Calculated properties

[r2SCAN+U] Ba2MnReO6 (R-3m): volume = 13.9 Å³ per atom
[PBE] AgGaSeS (Cc): calculated least direct gap = 0.55 eV; vs measured: AgGaSeS (alloy, I-42d): band gap 2.33 eV (nanostructure, UV-vis absorption edge extrapolation)
[r2SCAN] wolframite-type FeVO4: calculated least direct gap = 1.45 eV; vs measured: FeVO4 (phase I, P-1): band gap 2.1 eV
[r2SCAN+rVV10, harmonic] Fr4TlIBr4 (P4mm), element: Tl: lowest optical phonon at Γ (negative if imaginary) by r2SCAN = -9 cm⁻¹, highest phonon at Γ without the LO shift by r2SCAN = 105 cm⁻¹, lowest phonon among the waves that double the cell (negative if imaginary) by r2SCAN = -9 cm⁻¹, most imaginary phonon (negative, or 0 if there is none) by r2SCAN = -9 cm⁻¹, top of the phonon spectrum by r2SCAN = 107 cm⁻¹
[r2SCAN] OsBeB3 (R3m): magnetic moment = 0.00 μB per atom
[PBE] CdP2 (I4122): calculated band gap = 0.63 eV; vs measured: CdP2 (phase not stated): band gap 2.02 eV
[r2SCAN+rVV10] Ag2WSe4 (I-42m): formation energy = -0.23 eV per atom
[r2SCAN+U] Cs2Mn2O(AsO4)2 (R-3m): magnetic moment = 0.00 μB per atom
[PBE] Zr3O4 (I-43d): magnetic moment = 0.00 μB per atom
[PBE] Li2MnBN4 (I-4): density = 2.98 g/cm³, energy above competing phases = 266 meV/atom, cohesive energy = 4.67 eV/atom
[r2SCAN+rVV10] HgBrF (P4/nmm): volume = 19.4 Å³ per atom
[r2SCAN] LiLaSb2 (P4/nmm): volume = 26.9 Å³ per atom